Calculated properties

With PBE+D3(BJ), we obtain for a free-standing 2D crystal of monoclinic Hf₂SSeTe₂ in No. 8 (1 layer) an E_vac − EF of 4.82 eV. Calculations on the (101) surface plane of tetragonal RuNi in No. 123 (8.5 Å film) with PBEsol yield an E_vac − EF of 5.25 eV. Calculations on the (0001) surface plane of alpha-zirconium (12.8 Å film) with PBEsol yield an E_vac − EF of 4.31 eV. As measured, Zr (P63/mmc) has a work function of 3.93 eV (mean of literature values). Calculations on the (100) surface plane of tetragonal YRu₂Si₂ in No. 139 (6.2 Å film) with PBE yield an E_vac − EF of 4.36 eV. With PBEsol, we obtain for substitutional Al on the Ge site (site 3 of 3) in a sheet of germanium arsenide (16.7% Al) an E_vac − EF of 5.38 eV. With PBEsol, we obtain for the (101̄0) surface plane of hexagonal Ni₆Ge₂P in No. 189 (10.6 Å film) an E_vac − EF of 4.87 eV. With RPBE, we obtain for a (110) film of NaBi (about 12 Å thick ({100} on the underlying cubic axes), with Li for the outermost Na) an E_vac − EF of 3.93 eV. With PBE, we obtain for the (112̄0) surface plane of rhombohedral WSiC₂ in No. 160 (9.3 Å film) an E_vac − EF of 4.61 eV. Calculations on the (11-20) surface of Ag2PdSn in P3m1 (9.2 Å film) with r2SCAN yield an E_vac − EF of 4.33 eV. Calculations on a free-standing 2D crystal of Hf₃TaSSe₇ with PBE yield an E_vac − EF of 4.97 eV. Calculations on the (010) surface plane of orthorhombic CoNiGeSi in No. 31 (5.3 Å film) with r2SCAN yield an E_vac − EF of 4.84 eV. With SCAN, we obtain for the (0001) surface plane of hcp titanium (13.9 Å film) an E_vac − EF of 4.55 eV. In the lab, it shows a work function of 4.45 eV ((0001) face). Calculations on the (100) surface plane of orthorhombic MnSTe in No. 29 (5.9 Å film) with PBE yield an E_vac − EF of 4.59 eV. With PBEsol, we obtain for the (110) surface plane of Heusler MnCo₂Si (7.9 Å film) an E_vac − EF of 4.88 eV. With PBEsol, we obtain for Sn substituting for Sb in a sheet of ScGe2SbSe5 (1 in 4) (remark: doubtful) an E_vac − EF of 6.28 eV. With PBE, we obtain for the (11-20) surface of WC-type MoN in P-6m2 (7.1 Å film) an E_vac − EF of 4.31 eV. Experiment gives MoN (phase not stated) a work function of 5.33 eV (capacitor top electrode material).